Calculated properties

GGA-PBEsol gives Ti2WNi (space group Fm-3m) (+1.5% uniaxial strain along [001]) an average volume per atom of 14 Å3/atom. GGA-PBEsol predicts that cesium strontium fluoride (CsSrF3) (space group R-3c, No. 167) has an average volume per atom of 21 Å3/atom. SevenNet-0+D3(BJ) (machine-learned potential) predicts that In2NP (space group P3m1, No. 156) (biaxially strained by +0.75% in the (0001) plane) has a lowest zone-center optical phonon frequency (negative if imaginary) of 23.83 cm^-1. optPBE-vdW predicts that MoFe4 (space group I4/m, No. 87) has an enthalpy of formation of 0.0 eV atom⁻¹. PET-OMat-S (machine-learned potential) gives Li4Al3 (space group Immm, No. 71) a lowest zone-center optical phonon frequency (negative if imaginary) of 31.24 cm^-1. GGA-PBEsol gives MgSc2Au (space group P4/mmm, No. 123) a mean density of states in a window of roughly ±0.2 eV centred on E_F of 0.894 states/eV per atom, an average Fermi velocity of 3.031 10⁵ m/s, a VRH shear modulus G of 36.23 GPa, a modulus of elasticity (Hill average) of 93.11 GPa, an elastic constant C11 of 111.7 GPa and an elastic constant C12 of 69.93 GPa. HSE predicts that SnGe6C (space group Pm, No. 6) has a mean density of states in a window of roughly ±0.4 eV centred on E_F of 0.097 states/eV per atom and a largest normal-mode wavenumber at the simulation cell's Brillouin-zone center of 632.5 cm^-1. rVV10 gives A15 V3Ge (uniaxially strained by -1.5% along [001]) an average volume per atom of 14 Å3/atom. When unstrained V3Ge (Pm-3n) is measured, the volume is 13.55 Å³/atom (diffraction). GGA-PBEsol gives Zr2Cu3Si (space group R-3m) a bulk modulus of 152 GPa. vdW-DF-cx predicts that MoNi5 (space group P-62m, No. 189) has a mean density of states in a window of roughly ±0.2 eV centred on E_F of 1.157 states/eV per atom. HSE predicts that Ti2NiAu (space group P4mm, No. 99) has a Debye temperature from elastic wave velocities of 353.8 K. GGA-PBEsol gives La3AlC (space group Pm-3m) (remark: without LO-TO splitting) an ω_max(Γ) of 142 cm^-1. GGA-PBEsol gives Ba2Fe2Rh2As3P (space group C2) (remark: without LO-TO splitting) an ω_max(Γ) of 409 cm^-1. HSEsol predicts that CdZn2S2Se (space group I-4m2, No. 119) (at p = 3 GPa) has a computed bandgap energy of 2.4 eV. AM05 gives PdSn (space group P63/mmc) a mean density of states in a window of roughly ±0.2 eV centred on E_F of 0.465 states/eV per atom and an average Fermi velocity of 8.141 10⁵ m/s. GGA-PBEsol gives WV3N4 (space group Pmm2) an electron-phonon resistivity at 300 K of 10 μΩ cm. GGA-PBEsol gives TiAl (space group P63/mmc) an average volume per atom of 16 Å3/atom. PBEsol+D3 predicts that Ba4BiTe2Br (space group I4/mmm, No. 139) has an enthalpy of formation of -1.8 eV atom⁻¹. SevenNet-0 (machine-learned potential) gives MgGeP2O8 (space group C2/m, No. 12) a lowest zone-center optical phonon frequency (negative if imaginary) of 118.2 cm^-1. r²SCAN predicts that Mg4Sb2O (space group I4/mmm) (on the lattice of Mg4Bi2O) has a lowest zone-center optical phonon frequency (negative if imaginary) of 88.66 cm^-1. OFR2 gives YTiO (space group P4/nmm, No. 129) a mean density of states in a window of roughly ±0.2 eV centred on E_F of 0.912 states/eV per atom. LDA gives WS2 (space group R-3m) a computed bandgap energy of 0.0 eV. As measured, WS2 (P63/mmc) has a band gap of 1.4 eV (indirect, bulk). HSE predicts that Cs2NaInI4 (space group P2/m, No. 10) has a computed bandgap energy of 3.4 eV. GGA-PBEsol predicts that HfZrO4 (space group Pmn21) (+1.5% uniaxial strain along [100]) has an ε(0) of 27. Experiment gives Hf0.5Zr0.5O2 (alloy, mixed orthorhombic/tetragonal) a static permittivity of 61 (298 K, 10 nm ALD film, oxygen-deficient (0.1 s ozone dose), 1 kHz, zero bias, small-signal capacitance).